* AuInSn in P4_2/mmc: PET-OMAD-S (machine-learned potential) compression modulus 66 GPa
* CsRbAu2Te2Se4 in C2, -0.5% uniaxial strain along [100]: DFT (PBEsol) energy relative to the unstrained structure 0.056 meV per atom, applied uniaxial stress (σ > 0 for tension) -0.117 GPa
* FeB in Pnma, fixed VB cell: r2SCAN meta-GGA magnetic moment per atom 1.16 μB per atom; vs observed: FeB (Pnma): net moment = 0.55 μB/atom (from magnetic isotherms, on a polycrystal)
* PbS2 in Fd-3m, fixed SnS2 cell: r2SCAN meta-GGA min. optical phonon freq. at Γ (imag. as negative) 25.53 cm-1
* NbNi2Mg in P4/mmm, fixed NbNi2In cell: vdW-DF-cx calculated energy band gap 0.00 eV
* BaSi2 in P6/mmm, ε_biax = -1% in the (11-20) plane: DFT-LDA density of states N(E) averaged over approximately E_F ± 0.2 eV 0.604 states/eV per atom, avg. Fermi velocity v_F 5.487 10⁵ m/s
* HfAs in R3m: HSEsol calculated energy band gap 0.00 eV
* CaH2S2 in P-3m1: r2SCAN+D3(BJ) heat of formation -1.10 eV per atom
* Sr2Cu2HfSe5 in C2/m: HSE06 hybrid DFT calculated energy band gap 0.81 eV
* TiTaMoAl in Pmmm: HSE06 hybrid DFT heat of formation -0.21 eV per atom
* BeZnS2 in P-4m2: DFT (PBEsol) min. optical phonon freq. at Γ (imag. as negative) 144.2 cm-1, orientationally averaged electronic relative permittivity ε_r,∞ 5.750, orientationally averaged refractive index in the long-wavelength limit 2.398, birefringence n_∥ − n_⊥ relative to the optic axis 0.026
* YAuAgAl in F-43m: PET-OMat-S (machine-learned potential) min. optical phonon freq. at Γ (imag. as negative) 74.44 cm-1
* Sn3GeS2Se6 in P3m1, ε_biax = +1.6% in the (0001) plane: rVV10 (remark: without LO-TO splitting) highest-frequency Γ mode without LO–TO splitting 282 cm-1
* KLiCu2Br4 in I222: DFT (PBEsol) polycrystalline shear wave velocity 1.211 km/s, Debye temperature derived from elastic moduli 134.7 K
* PdPt2Al3 in P4/mmm: WC density of states N(E) averaged over approximately E_F ± 0.2 eV 0.312 states/eV per atom
* InGaBP3 in P3m1, ε_biax = -1% in the (0001) plane: HSE06 hybrid DFT cell parameter a 3.705 Å, c 9.426 Å, density ρ 4.272 g/cm3, average nearest-neighbor distance ⟨d_NN⟩ 2.193 Å, shortest In nearest-neighbour distance 2.429 Å, longest In–neighbour distance in the first coordination sphere 2.506 Å